Simulation summary

triclinic C₄H₁₂F₄O₂Se₂Sn₂ (P1̄), at 1.5 GPa | HSE06+D3(BJ) | calculated band gap Eg 4.66 eV
monoclinic NbOBrI₂ (C2/m) | rev-vdW-DF2 | calculated band gap Eg 0.68 eV
orthorhombic W₃NbS₆Te₂ (Imm2) | rev-vdW-DF2 | calculated band gap Eg 0.00 eV
tetragonal CO₂ (P4₂/mnm) | DSH | calculated band gap Eg 12.11 eV
rhombohedral ordered Ge₁.₅Si₁.₅N₄ (R3), +0.75% (0001) biaxial strain | evGW0@r2SCAN | calculated band gap Eg 4.93 eV
cubic Hg₂CaGe (Fm3̄m) | HSE06 | calculated band gap Eg 0.00 eV
cubic NiAg₇ (Fm3̄m) | PBEsol+DMFT | calculated band gap Eg 0.00 eV
monoclinic Ti₂NbSiGe₅ (C2), at 2 GPa | AM05 | calculated band gap Eg 0.00 eV
orthorhombic MnTa₃B₄ (Pmm2) | r2SCAN | calculated band gap Eg 0.00 eV
CaK2Se2 (P-3m1), +1.6% biaxial strain in the (10-10) plane | PBEsol+D3(BJ) | calculated band gap Eg 1.91 eV
Fe9Al8In4 (P1), +1.5% biaxial strain in the (100) plane | HSE06 | calculated band gap Eg 0.00 eV
orthorhombic Zr₄C₂NO (Imma) | BEEF-vdW | calculated band gap Eg 0.00 eV
tetragonal SrCu₂S₂ (I4/mmm) | optB88-vdW | calculated band gap Eg 1.22 eV
monoclinic Al₂GaSe₃ (C2/m) | revM06 | calculated band gap Eg 3.79 eV
trigonal PbGe₃ (P3m1), constrained to the SnGe₃ lattice | LDA | calculated band gap Eg 0.00 eV
orthorhombic NiZn₂O₄ (Imma), -2.25% (010) biaxial strain | HSE06 (remark: doubtful) | calculated band gap Eg 0.73 eV
NaCuCdS2 (P3m1), at 3 GPa | HSE06 | calculated band gap Eg 1.39 eV
ZrTi3Si3Ge (Pm), +3.6% shear strain between [100] and [010] | PBEsol | calculated band gap Eg 0.00 eV
2H-GaSb | revTPSS | calculated band gap Eg 0.15 eV [lab value: GaSb (P63mc): band gap = 0.84 eV (nanostructure, monochromated valence EELS onset)]
Hf2ScN (P63/mmc) | optB88-vdW | calculated band gap Eg 0.00 eV
trigonal Ca₃Ga₃Si₂SbO₁₄ (P321), +1.5% (0001) biaxial strain | DD-RSH-CAM | calculated band gap Eg 7.24 eV
triclinic C₁₅H₁₅N₃O₂ (P1̄) | HISS | calculated band gap Eg 2.22 eV
tetragonal VPd₅Te (P4/mmm), +1.5% [001] uniaxial strain | HSE06 | calculated band gap Eg 0.00 eV
SrNS4 (P-1) | HSE06 | calculated band gap Eg 1.32 eV
cubic TaCu₂ (Fd3̄m), +1.6% (110) biaxial strain | OFR2 | calculated band gap Eg 0.00 eV
orthorhombic Nb₂Ru₅Al (Pmmm), constrained to the Nb₂Ru₅Co lattice | SG4 | calculated band gap Eg 0.00 eV
tetragonal Mg₂HfAl (P4/mmm) | SCAN+rVV10 | calculated band gap Eg 0.00 eV
rutile VO2 (P42/mnm), +3% uniaxial strain along [110] | vdW-DF | calculated band gap Eg 0.00 eV [lab value: unstrained VO2 (phase not stated): band gap = 0.6 eV (insulating phase)]
orthorhombic CaLuCuS₃ (Cmcm) | RS-DDH | calculated band gap Eg 2.29 eV
MoReSe₄, two-dimensional structure | PBEsol | calculated band gap Eg 0.00 eV
rhombohedral CdS (R3m), -3% [11̄00] uniaxial strain | HSE06 | calculated band gap Eg 2.13 eV [lab value: unstrained CdS (wurtzite, P63mc): band gap = 2.5 eV (bulk)]
Ga7As6Sb (R3m), +1% biaxial strain in the (0001) plane | PBEsol | calculated band gap Eg 0.00 eV